Computed values

In2NP [P3m1]
functional: GGA-PBE
shear modulus (VRH average): 30.32 GPa
E_Hill: 80.33 GPa
elastic stiffness coefficient c11: 112.9 GPa
elastic stiffness coefficient c12: 58.95 GPa
elastic stiffness coefficient c13: 48.40 GPa
elastic stiffness coefficient c33: 153.9 GPa

Fe6AgNi [P-6m2]
functional: EAM (force field)
shear modulus (VRH average): 36.58 GPa
E_Hill: 98.98 GPa
elastic stiffness coefficient c11: 164.5 GPa
elastic stiffness coefficient c12: 99.95 GPa
elastic stiffness coefficient c13: 69.64 GPa
elastic stiffness coefficient c33: 202.3 GPa

GaAlAsBi [I212121]
functional: PET-OMAD-S (machine-learned potential)
shear modulus (VRH average): 27.13 GPa
E_Hill: 69.15 GPa
VRH Poisson's ratio: 0.274
longitudinal acoustic velocity (polycrystalline average): 3.853 km/s
S-wave velocity of the polycrystalline material: 2.148 km/s
θD from elastic constants: 237.8 K

B2 YZn [Pm-3m]
functional: PET-OMAD-S (machine-learned potential)
shear modulus (VRH average): 30.30 GPa
E_Hill: 77.68 GPa
elastic stiffness coefficient c11: 83.12 GPa
elastic stiffness coefficient c12: 47.38 GPa
elastic stiffness coefficient c44: 43.17 GPa
VRH Poisson's ratio: 0.282
experimental value: C11 = 99.7 GPa (single crystal, single-crystal measurement), C12 = 46.5 GPa (single crystal, single-crystal measurement), C44 = 47.3 GPa (single crystal, single-crystal measurement)